Simulation summary

When K2Si4O9 (potassium tetrasilicate) [C2, No. 5] is calculated with r²SCAN, the V/N is 16.0 A^3/atom. As measured, K2Si4O9 (P63/m) has a volume of 12.00 Å³/atom (diffraction).
We ran r2SCAN+rVV10 on Cs2Pd3S4 [Fmmm, No. 69] and found that its V/N is 25.9 A^3/atom. As measured, Cs2Pd3S4 (C2/m) has a volume of 25.94 Å³/atom (diffraction).
When NiPdBe2 [P4/mmm, No. 123] is calculated with GGA-PBEsol, the V/N is 9.8 A^3/atom.
When Pb2GeF8 [C2/m] is calculated with r²SCAN, the V/N is 15.6 A^3/atom.
We ran r2SCAN+rVV10 on Rb2I2ClF3 [Pm, No. 6] and found that its V/N is 29.3 A^3/atom.
We ran r²SCAN on Cu2P [Fm-3m, No. 225] and found that its V/N is 13.5 A^3/atom.
When Sm2CuCoO6 [R-3] is calculated with r²SCAN, the V/N is 10.8 A^3/atom.
When RbCl5 [Fmm2, No. 42] is calculated with r²SCAN, the V/N is 32.4 A^3/atom.
When ScTiNbO6 [P42nm] is calculated with r²SCAN, the V/N is 11.3 A^3/atom.
We ran r²SCAN on Li2LuIr [F-43m, No. 216] and found that its V/N is 16.9 A^3/atom.
We ran r²SCAN on RbVMoO6 [P1, No. 1] and found that its V/N is 14.7 A^3/atom.
We ran r2SCAN+rVV10 on RbNaSO3 [P-3m1, No. 164] and found that its V/N is 15.3 A^3/atom.
We ran r²SCAN on Mg2Pd5CdPb2 [P4mm, No. 99] and found that its V/N is 17.9 A^3/atom.
We ran GGA-PBEsol on La3Al [Pm-3m, No. 221] and found that its V/N is 29.1 A^3/atom.
We ran r2SCAN+rVV10 on Lu2Ni2Pb [Cmmm, No. 65] and found that its V/N is 19.3 A^3/atom.
When ZrNi2P2 [I4/mmm, No. 139] is calculated with r²SCAN, the V/N is 12.9 A^3/atom.
We ran r2SCAN+rVV10 on ordered BaAlGe0.5Si0.5 [P-6m2, No. 187] and found that its V/N is 27.9 A^3/atom.
We ran r2SCAN+rVV10 on PdAl2S4 [I4/m, No. 87] and found that its V/N is 20.2 A^3/atom.
When Sc2Cr3Si4 [Pnma] is calculated with r²SCAN, the V/N is 14.6 A^3/atom.
We ran r2SCAN+rVV10 on RbIF2 [C2/m, No. 12] and found that its V/N is 25.0 A^3/atom.
When RbCuBr2 [P42/m, No. 84] is calculated with r2SCAN+rVV10, the V/N is 37.8 A^3/atom.
When Pb2O (lead suboxide) [P42/mnm, No. 136] is calculated with rev-vdW-DF2, the V/N is 23.2 A^3/atom. Experiment gives Pb2O (Pn-3m) a volume of 25.95 Å³/atom (diffraction).
We ran HSE on wurtz-kesterite Ag2ZnSiS4 and found that its V/N is 21.2 A^3/atom.
We ran r²SCAN on LaF3 (lanthanum fluoride) [P63/m, No. 176] and found that its V/N is 16.5 A^3/atom. As measured, LaF3 (P-3c1) has a volume of 13.69 Å³/atom (diffraction).